Computed values

r2SCANh run on W2Mo2SeTe7 (P3m1), +1% uniaxial strain along [1-100] finished: calculated band gap = 0.83 eV
HSE06+D3(BJ) run on C10F8 (P21/c), +2.4% uniaxial strain along [010], other dimensions held finished: calculated band gap = 4.09 eV
N12 run on FePt2Cd (P4/mmm) finished: calculated band gap = 0.00 eV
HSE06 run on α-PbO2-type SnO2 finished: calculated band gap = 3.08 eV; vs experimental value: SnO2 (Pbcn): band gap = 3.74 eV (film, optical transmission)
LDA run on TaCrIr6 (P4/mmm) finished: calculated band gap = 0.00 eV
DSH run on MgTa2O6 (P42/mnm), -4.5% biaxial strain in the (001) plane finished: calculated band gap = 5.66 eV; vs experimental value: unstrained MgTa2O6 (P42/mnm): band gap = 4.28 eV (absorption edge in optical transmission)
AM05 run on Sn4S3Te (Cmmm), at 2 GPa finished: calculated band gap = 0.00 eV
HSE06 run on MgSn2As2 (Cmc21), +1% uniaxial strain along [100] finished: calculated band gap = 0.00 eV
HSEsol run on TaNb3As2N2 (Cm), at 4.5 GPa finished: calculated band gap = 0.00 eV
TM run on Ag3SiTe4 (I-42m), on the lattice of Cu3SiTe4 finished: calculated band gap = 0.00 eV
HSE06 run on SrCaPd2CuGe3 (P1) finished: calculated band gap = 0.00 eV
DSH run on C4H5N3O5 (P-1) finished: calculated band gap = 5.39 eV
HSE12s run on MgHgZn2TeSe3 (Cc) finished: calculated band gap = 1.75 eV
HSE06 run on V3Ag2 (I4/mmm), on the lattice of Ti3Ag2 finished: calculated band gap = 0.00 eV
PBEsol+DMFT run on In3TiSn2O6 (C2/m), C2/m order with 56% unlike pairs finished: calculated band gap = 0.00 eV
PBE0 run on HfSHCl (R3m) finished: calculated band gap = 3.99 eV
DD-RSH-CAM run on ZrMo2O8 (P-3m1), +2% uniaxial strain along [1-100], other dimensions held finished: calculated band gap = 6.18 eV
HSE06 run on SrAu2Ga2 (P4/nmm), at 3 GPa finished: calculated band gap = 0.00 eV
HSE06 run on TiCu2Al (P63/mmc), -1.5% biaxial strain in the (0001) plane finished: calculated band gap = 0.00 eV
rVV10 run on HfTeHI (R3m), +6.75% shear strain between [1-100] and [0001] finished: calculated band gap = 1.33 eV
HSE06 run on AgCu (R-3m) finished: calculated band gap = 0.00 eV
HSE06 run on C40 CrSi2, +2% uniaxial strain along [11-20], other dimensions held finished: calculated band gap = 1.37 eV; vs experimental value: unstrained CrSi2 (P6222): band gap = 0.3 eV (approximate value)
GLLB-SC run on SrHfO3 (Cmcm), +2% uniaxial strain along [100], other dimensions held finished: calculated band gap = 7.60 eV; vs experimental value: unstrained SrHfO3 (cubic perovskite, Pm-3m): band gap = 6.1 eV
MS1 run on tetragonal copper nitroprusside (FeCuC5N6O), -0.8% biaxial strain in the (110) plane finished: calculated band gap = 1.78 eV